Calculated properties

Calculations on Hf3TaSb4 [R3] with HISS yield a mean atomic volume of 21.1 Å³ per atom.
With GGA-PBEsol, we obtain for Cu3In2 [P-3m1] a mean atomic volume of 16.3 Å³ per atom.
With r²SCAN, we obtain for trigonal Hf₂N₂Se [P3̄m1, no. 164] a mean atomic volume of 15.0 Å³ per atom.
With PET-MAD-S 1.6 (machine-learned potential), we obtain for cubic yttrium fluoride [Pm3̄m, no. 221] a mean atomic volume of 20.5 Å³ per atom. In experiments on YF3 (Pnma), the volume is 11.96 Å³/atom (diffraction).
Calculations on CuAgB2S4 [I-4] with r²SCAN yield a mean atomic volume of 15.1 Å³ per atom.
Calculations on monoclinic Ca₂CuS₃ (calcium copper sulfide) [C2/m, no. 12] with GGA-PBEsol yield a mean atomic volume of 20.3 Å³ per atom.
Calculations on tetragonal Co₅BSi₂ [I4/mcm, no. 140] with GGA-PBEsol yield a mean atomic volume of 9.7 Å³ per atom.
Calculations on SrMg4O5 [C2/m] with rigid-ion Morse (force field) yield a mean atomic volume of 11.3 Å³ per atom.
With MACE-MPA-0 (machine-learned potential), we obtain for monoclinic Sr₂ZnGa₂ intermetallic [C2/m, no. 12] a mean atomic volume of 26.9 Å³ per atom.
With r2SCAN+SOC, we obtain for orthorhombic TiAu₂Zn₂ intermetallic [Cmcm, no. 63] a mean atomic volume of 15.8 Å³ per atom.
Calculations on tetragonal CdTl₂GeS₄ [I4̄2m, no. 121] with r²SCAN yield a mean atomic volume of 25.2 Å³ per atom.
With DFT-LDA, we obtain for cubic Ta₃V intermetallic [Fm3̄m, no. 225] a mean atomic volume of 16.1 Å³ per atom.
With r²SCAN, we obtain for triclinic Si₆CSn₄Ge [P1, no. 1] a mean atomic volume of 22.5 Å³ per atom.
Calculations on SnSe2 [R-3m] with rVV10 yield a mean atomic volume of 27.5 Å³ per atom. Measurements on SnSe2 (P-3m1) find a volume of 25.73 Å³/atom (diffraction).
With r²SCAN, we obtain for Dy2AuAl6Si4 [R-3m] (remark: not the ground state) a mean atomic volume of 19.9 Å³ per atom. When Dy2AuAl6Si4 (R-3m) is measured, the volume is 19.61 Å³/atom (293 K, diffraction).
Calculations on monoclinic Sr₃Au₂Ga₄ intermetallic [C2/m, no. 12] with PET-OMat-S (machine-learned potential) yield a mean atomic volume of 25.5 Å³ per atom.